DFT results

| Compound | Space group | Case | Method | Remark | Result | experiment |
|---|---|---|---|---|---|---|
| CoSb3 | Im-3 | - | hybrid DFT (HSE06) | - | theoretical width of the largest electronic gap close to EF 0.659 eV; theoretical gap between the highest occupied and lowest unoccupied levels 0.659 eV | band gap 0.03 eV (skutterudite, ultraviolet photoemission spectroscopy) |
| alpha-cristobalite GeO₂ | - | Ga incorporated on the Ge sublattice, 25% Ga substitution | hybrid DFT (HSE06) | - | theoretical width of the largest electronic gap close to EF 4.202 eV; theoretical gap between the highest occupied and lowest unoccupied levels 0.000 eV; total spin moment ms of the cell 1 μ_B; maximum local spin moment 0.243 μ_B | undoped GeO2 (rutile, P42/mnm): band gap 4.6 eV |
| GeHf₂O₈Si | I4̄ | Zr incorporated on the Hf sublattice (site 1 of 2), 1 out of 4 | DFT (PBEsol) | - | theoretical width of the largest electronic gap close to EF 4.378 eV; theoretical gap between the highest occupied and lowest unoccupied levels 4.378 eV | - |
| O₈ScTa₂Y | P2 | - | hybrid DFT (HSE06) | - | theoretical width of the largest electronic gap close to EF 5.798 eV; theoretical gap between the highest occupied and lowest unoccupied levels 5.798 eV | - |
| H₂O₄SiZn | Pm | - | WC | - | theoretical width of the largest electronic gap close to EF 3.356 eV; theoretical gap between the highest occupied and lowest unoccupied levels 3.356 eV | - |
| cubic F₃RbZn | - | Cd incorporated on the Zn sublattice, 1 out of 8 | PW91 | - | theoretical width of the largest electronic gap close to EF 3.850 eV; theoretical gap between the highest occupied and lowest unoccupied levels 3.850 eV | - |
| spinel Co₂S₄Zn | - | neutral Zn vacancy defect, 28-atom host supercell | DFT (PBE) | - | theoretical width of the largest electronic gap close to EF 0.450 eV | - |
| Al₆C₃N₂ | R3̄m | neutral N vacancy defect, 33-atom host supercell | hybrid DFT (HSE06) | doubtful | theoretical width of the largest electronic gap close to EF 0.840 eV; total spin moment ms of the cell 1 μ_B | - |
| beta-O₅V₂ | P2₁/m | neutral vanadium vacancy defect (9-fold site), 28-atom host supercell | LDA+U | - | theoretical width of the largest electronic gap close to EF 1.347 eV; theoretical gap between the highest occupied and lowest unoccupied levels 0.059 eV | undoped O5V2 (orthorhombic, Pmmn): band gap 2.24 eV (semiconducting state, below transition temperature) |
| CaF₂ | Fm3̄m | - | HSE06+D3(BJ) | - | theoretical width of the largest electronic gap close to EF 9.200 eV; theoretical gap between the highest occupied and lowest unoccupied levels 9.200 eV | band gap 12.0 eV (approximate value) |
| HfO₈Si₂Zr | Cm | vanadium incorporated on the Si sublattice (site 2 of 2), 12.5% V substitution | hybrid DFT (HSE06) | doubtful | theoretical width of the largest electronic gap close to EF 3.398 eV | - |
| HfS₃ | P2₁/m | (001) biaxial strain, ε∥ = +1.5% | DFT-LDA | - | theoretical width of the largest electronic gap close to EF 1.060 eV; theoretical gap between the highest occupied and lowest unoccupied levels 1.060 eV | unstrained HfS3 (ZrSe3 type, P21/m): optical gap 2.8 eV (optical absorption) |
| SSe₅ | C2 | - | HSE06@PBE | - | theoretical width of the largest electronic gap close to EF 1.326 eV; theoretical gap between the highest occupied and lowest unoccupied levels 1.326 eV | - |
| WS2 | - | neutral W vacancy in a sheet, 36-atom cell | DFT (PBEsol) | - | theoretical width of the largest electronic gap close to EF 0.681 eV; theoretical gap between the highest occupied and lowest unoccupied levels 0.208 eV | - |
| Cs2MnTe2 | C2/c | Rb substituting for Cs, 1 in 12 | HSEsol | - | theoretical width of the largest electronic gap close to EF 2.917 eV; theoretical gap between the highest occupied and lowest unoccupied levels 2.917 eV; total spin moment ms of the cell 0.000 μ_B; maximum local spin moment 4.419 μ_B | - |
| GeO₈SiZr₂ | I4̄ | - | hybrid DFT (HSE06) | - | theoretical width of the largest electronic gap close to EF 5.757 eV; theoretical gap between the highest occupied and lowest unoccupied levels 5.757 eV | - |
| alpha-Sr3P2O8 | R-3m | neutral Sr vacancy (6-fold site), 52-atom cell | r2SCAN+D3(BJ) | - | theoretical width of the largest electronic gap close to EF 6.092 eV; theoretical gap between the highest occupied and lowest unoccupied levels 0.029 eV | - |
| ThTi2O6 | C2/c | - | HSEsol | - | theoretical width of the largest electronic gap close to EF 4.871 eV; theoretical gap between the highest occupied and lowest unoccupied levels 4.871 eV | - |
| Ge3Si3N8 | P-6 | neutral N vacancy (next to 1 Ge and 2 Si), 28-atom cell | DFT (PBEsol) | - | theoretical width of the largest electronic gap close to EF 0.605 eV; theoretical gap between the highest occupied and lowest unoccupied levels 0.000 eV | - |
| Al₂AsP | P3m1 | neutral Al vacancy defect (next to 3 As and 1 P), 36-atom host supercell | AM05 | - | theoretical width of the largest electronic gap close to EF 1.359 eV; theoretical gap between the highest occupied and lowest unoccupied levels 0.000 eV | - |
| CsI₃ | Pnma | Te incorporated on the I sublattice (4-fold site), 8.33% Te substitution | HSEsol | - | theoretical width of the largest electronic gap close to EF 1.091 eV; theoretical gap between the highest occupied and lowest unoccupied levels 0.991 eV; total spin moment ms of the cell 1 μ_B; maximum local spin moment 0.250 μ_B | undoped CsI3 (Pnma): band gap 1.79 eV (single crystal) |
| HgK₄P₂ | R3̄m | Ba incorporated on the K sublattice (10-fold site), 1 out of 16 | PBE+D3(BJ) | - | theoretical width of the largest electronic gap close to EF 0.949 eV; theoretical gap between the highest occupied and lowest unoccupied levels 0.000 eV | - |
| SZn | P4₂/mnm | neutral interstitial H atom, 32-atom host supercell | HSE06@PBE | - | theoretical width of the largest electronic gap close to EF 1.567 eV; theoretical gap between the highest occupied and lowest unoccupied levels 1.311 eV; total spin moment ms of the cell 1 μ_B; maximum local spin moment 0.209 μ_B | undoped SZn (zinc blende, F-43m): band gap 3.68 eV (direct, bulk) |
| AlGaF6 | R-3 | - | PBE0@PBE | - | theoretical width of the largest electronic gap close to EF 8.910 eV; theoretical gap between the highest occupied and lowest unoccupied levels 8.910 eV | - |
| MgB2SnO6 | R-3 | Si substituting for B, 12.5% Si | DFT (PBE) | - | theoretical width of the largest electronic gap close to EF 3.043 eV; theoretical gap between the highest occupied and lowest unoccupied levels 0.000 eV | - |
| SnSi5C6 | P3m1 | N substituting for C (site 1 of 6), 16.7% N | revPBE+D3(BJ) | - | theoretical width of the largest electronic gap close to EF 0.652 eV; theoretical gap between the highest occupied and lowest unoccupied levels 0.000 eV | - |
| AlGa₃P₄ | P4̄3m | Fe incorporated on the Al sublattice, 1 out of 4 | DFT (PBEsol) | doubtful: the moment doesn't fit the electron count, so bands are partly filled on this k-mesh | theoretical width of the largest electronic gap close to EF 0.378 eV; theoretical gap between the highest occupied and lowest unoccupied levels 0.000 eV | - |
| Cd₅Hg₂Se₈Zn | P1 | - | r2SCAN+D3(BJ) | - | theoretical width of the largest electronic gap close to EF 0.622 eV; theoretical gap between the highest occupied and lowest unoccupied levels 0.622 eV | - |
| ZnSb2O4 | P42/mbc | Mn substituting for Zn, 1 in 4 | PBE0 | doubtful | theoretical width of the largest electronic gap close to EF 3.164 eV | - |
| Al₂As₂InP | Cm | neutral Al antisite on the In site, 30-atom host supercell | HSE06@PBE | - | theoretical width of the largest electronic gap close to EF 2.204 eV; theoretical gap between the highest occupied and lowest unoccupied levels 2.204 eV | - |
| SSeW | - | neutral S antisite on the Se site in a sheet, 36-atom host supercell | HSEsol | - | theoretical width of the largest electronic gap close to EF 2.409 eV; theoretical gap between the highest occupied and lowest unoccupied levels 2.409 eV | - |
| Mg₃O₈Zn₅ | Amm2 | - | DFT-LDA | - | theoretical width of the largest electronic gap close to EF 1.487 eV; theoretical gap between the highest occupied and lowest unoccupied levels 1.487 eV | - |